First-principles data

orthorhombic C2Cl4N3P (space group #63), at 1 gigapascals / GW (G₀W₀@PBEsol) / calculated smallest direct gap 5.843 eV
Sn2ZnS2Se (space group Cmc21) / HSE06 / calculated smallest direct gap 2.043 eV
monoclinic PbF4 (space group #15) / rVV10 / calculated smallest direct gap 0.737 eV
monoclinic MgCd3Zn2Se6 (space group #8), (001)-plane biaxial strain: -0.5% / HSE06 / calculated smallest direct gap 1.973 eV
tetragonal Ca3Sc2O6 (space group #139), with the lattice vectors of Ca3Al2O6 / LAK / calculated smallest direct gap 3.602 eV
MgTe (space group F-43m) / PBEsol / calculated smallest direct gap 2.366 eV; vs experiment: band gap 3.6 eV
tetragonal CdSn3O4 (space group #107), at 8 gigapascals / HSE06+D3 / calculated smallest direct gap 1.580 eV
trigonal InSiO3 (space group #162), uniaxial ε_[1-100] = -3%, ε⊥ = 0 / GW (G₀W₀@r²SCAN) / calculated smallest direct gap 4.727 eV
monoclinic CS2 (space group #15) / HSE06+D3(BJ) / calculated smallest direct gap 3.748 eV / shear modulus (Hill average) 3.10 GPa / Young's modulus (Hill average) 7.92 GPa / Poisson's ratio (Hill average) 0.276
monoclinic C4H10Cl2N10Zn (space group #15), +3.6% equibiaxial strain in (001), other strain components zero / ωB97X / calculated smallest direct gap 10.41 eV
In2O3 (space group C2/m) / BLYP+D3(BJ) / calculated smallest direct gap 0.729 eV; vs experiment: In2O3 (cubic bixbyite, Ia-3): band gap 2.7 eV (single crystal, photoemission)
tetragonal LaCuOSe (space group #129) / HSE06 / calculated smallest direct gap 2.760 eV / hole mass (harmonic mean over directions) 0.600 m_e; vs experiment: band gap 2.8 eV (powder, diffuse reflectance absorption edge); LaCuOSe (P4/nmm): hole mass 1.6 m_e (film, 1.7e+21 carriers per cm³, Mg-doped, degenerate, Drude analysis with Hall data, free-carrier absorption)